Computed values

TiMn2Fe5 (space group No. 139), ε_biax = -3% in the (001) plane by GGA-PBEsol (remark: doubtful: it relaxed to a cell whose proportions differ from the given one's by over 8%) => density of states within about 0.2 eV of the Fermi level 1.015 states/eV per atom, spin polarisation near the Fermi level -11.09 %, largest spin moment on one atom 1.464 μB, energy relative to the unstrained cell 25.94 meV/atom, mean in-plane stress, positive in tension -13.24 GPa
V5Al2C3 (space group No. 166) by SevenNet-l3i5 (machine-learned potential) => energy of formation -0.56 eV/atom
Mg2ZnSe2Te (space group No. 36) by r²SCAN => hole mass (harmonic mean over directions) 0.513 m_e
CoNiAl2 (space group I4/mmm) by WC => energy of formation -0.62 eV/atom
SrScAgTe3 (space group No. 63) by GGA-PBEsol => energy of formation -1.10 eV/atom
VNb5Sn2 (space group No. 115), ε_biax = -0.8% in the (100) plane by PET-OMat-S (machine-learned potential) => energy relative to the unstrained cell 1.344 meV/atom, mean in-plane stress, positive in tension -1.311 GPa
Mn2Fe5Pt (space group No. 99) by PET-OMat-S (machine-learned potential) => lowest optical phonon at the zone centre (negative if imaginary) 76.80 cm⁻¹
SiSn (space group No. 91) by mTASK => theoretical smallest direct gap 0.561 eV
hafnia (space group No. 60), +1.5% strain along [001], no Poisson relaxation by DD-RSH-CAM => theoretical band gap 7.36 eV; vs measured: unstrained HfO2 (phase not stated): band gap 5.8 eV (approximate value)
Zr2Pt7 (space group No. 12) by EAM (force field) => volume 17.4 Å³/atom
antimony pentachloride (space group No. 14) by r²SCAN+D3(BJ) => lattice constant a 9.543 Å, lattice constant b 11.86 Å, lattice constant c 12.25 Å, density 3.020 g/cm³, mean distance to the nearest neighbour 2.369 Å, β of the conventional cell 108.5 °
Y2CuZn4Ga3 (space group No. 115), ε_biax = +1% in the (100) plane by HSE => theoretical band gap 0.00 eV
La3Pt2N3P2 (space group I4/mmm) by r²SCAN => density 8.814 g/cm³, mean distance to the nearest neighbour 2.151 Å, lattice constant a 3.987 Å, lattice constant c 21.59 Å, mean distance from the Pt site to its 4 nearest neighbours 2.394 Å
Pt8Al (space group No. 139) by r²SCAN => energy of formation -0.34 eV/atom
inverse Heusler Mn2CoGe, ε_biax = -1.5% in the (001) plane by WC => net moment 0.75 μB/atom; vs measured: unstrained Mn2CoGe (F-43m): saturation moment per atom 0.7475 μB (polycrystal, 5 K, SQUID)
HFeOSe (space group No. 6), ε_biax = -1% in the (010) plane by r²SCAN (remark: doubtful) => spin polarisation near the Fermi level 12.22 %